When the titanium nickel germanide Ti6Ni16Ge7 [Fm-3m, no. 225] is calculated with r²SCAN, the magnetization M is 0.00 Bohr magnetons per atom.

When intermetallic Nb3W17 [R3m, no. 160] is calculated with r²SCAN, the magnetization M is 0.00 Bohr magnetons per atom.

We ran r2SCAN+U on the strontium lanthanum scandium oxide SrLaScO4 [Cmc2_1, no. 36] and found that its magnetization M is 0.00 Bohr magnetons per atom.

We ran r2SCAN+rVV10 on the silver vanadium sulfide Ag3VS4 [P-43m, no. 215] and found that its magnetization M is 0.00 Bohr magnetons per atom.

When NaNiF6 [R-3] is calculated with r2SCAN+U, the magnetization M is 0.12 Bohr magnetons per atom.

We ran PBE on Nb8C4Te7 [P3m1, no. 156] and found that its magnetization M is 0.00 Bohr magnetons per atom.

When the ytterbium bismuth telluride YbBi2Te4 [I4_1/amd, no. 141] is calculated with r²SCAN, the magnetization M is 0.01 Bohr magnetons per atom.

When USbTe [P4/nmm, no. 129] is calculated with r2SCAN+rVV10 (remark: the magnetic order is undecided), the magnetization M is 0.91 Bohr magnetons per atom. As measured, it has a saturation moment per atom of 0.6433 μB (2 K, vibrating-sample magnetometry).

When LiThAsTe [R3m, no. 160] is calculated with r2SCAN+rVV10, the magnetization M is 0.00 Bohr magnetons per atom.

When intermetallic ScAgSn [F-43m, no. 216] is calculated with r²SCAN, the magnetization M is 0.00 Bohr magnetons per atom.

When Ca7Se6Cl2 [P4/mmm] is calculated with r2SCAN+rVV10, the magnetization M is 0.00 Bohr magnetons per atom.

When Ni2Pd5Pt5Si6 [Amm2] is calculated with PBE, the magnetization M is 0.00 Bohr magnetons per atom.

We ran r²SCAN on BaNbS3 [Pma2] and found that its magnetization M is 0.06 Bohr magnetons per atom.

When CsFe2TeSe2 [Cmcm, no. 63] is calculated with r2SCANh, the magnetization M is 0.00 Bohr magnetons per atom.

When antifluorite dipotassium oxide is calculated with HSE06, the magnetization M is 0.00 Bohr magnetons per atom.

We ran r2SCAN+U on Li2MgMnF6 [R3] (remark: the magnetic order is undecided) and found that its magnetization M is 0.50 Bohr magnetons per atom.

We ran r²SCAN on the strontium lead copper oxide SrPbCu2O4 [I4mm, no. 107] and found that its magnetization M is 0.00 Bohr magnetons per atom.

When zeta-niobium(V) oxide is calculated with HSE06, the magnetization M is 0.00 Bohr magnetons per atom.

When intermetallic Ta2Bi [P-3m1, no. 164] is calculated with r2SCAN+rVV10, the magnetization M is 0.00 Bohr magnetons per atom.

When the barium europium copper oxide Ba2EuCu4O8 [Cmmm, no. 65] is calculated with r²SCAN, the magnetization M is 0.00 Bohr magnetons per atom.

When the lead tin selenide PbSnSe2 [R-3m, no. 166] is calculated with r²SCAN, the magnetization M is 0.00 Bohr magnetons per atom.

When the lithium copper fluoride LiCuF4 [I4/mcm, no. 140] is calculated with r²SCAN, the magnetization M is 0.00 Bohr magnetons per atom.

We ran r2SCAN+U on FeTcF7 [P-1] and found that its magnetization M is 0.00 Bohr magnetons per atom.

When the thallium iron fluoride TlFeF4 [I4_1/a, no. 88] is calculated with PBE, the magnetization M is 0.00 Bohr magnetons per atom.

We ran r²SCAN on SrAg2Ge2 [I4/mmm] and found that its magnetization M is 0.00 Bohr magnetons per atom.

When the yttrium silver sulfide YAgS2 [I4_1md, no. 109] is calculated with r2SCAN+rVV10, the magnetization M is 0.00 Bohr magnetons per atom.

We ran PBEsol on intermetallic ZrNi4Rh [F-43m, no. 216] and found that its magnetization M is 0.00 Bohr magnetons per atom.

We ran r²SCAN on Fe3Ni5Si6B2 [P1, no. 1] and found that its magnetization M is 0.00 Bohr magnetons per atom.

When the cadmium ruthenium oxide Cd2Ru2O7 [Fd-3m, no. 227] is calculated with r²SCAN, the magnetization M is 0.00 Bohr magnetons per atom.

When AlSbO4 (aluminum antimonate) [Pnc2, no. 30] is calculated with r²SCAN, the magnetization M is 0.00 Bohr magnetons per atom.

We ran r²SCAN on the cerium ruthenium boride CeRu6B5 [P-6, no. 174] and found that its magnetization M is 0.00 Bohr magnetons per atom.

We ran rev-vdW-DF2 on the scandium tantalum carbide ScTaC [P3m1, no. 156] and found that its magnetization M is 0.00 Bohr magnetons per atom.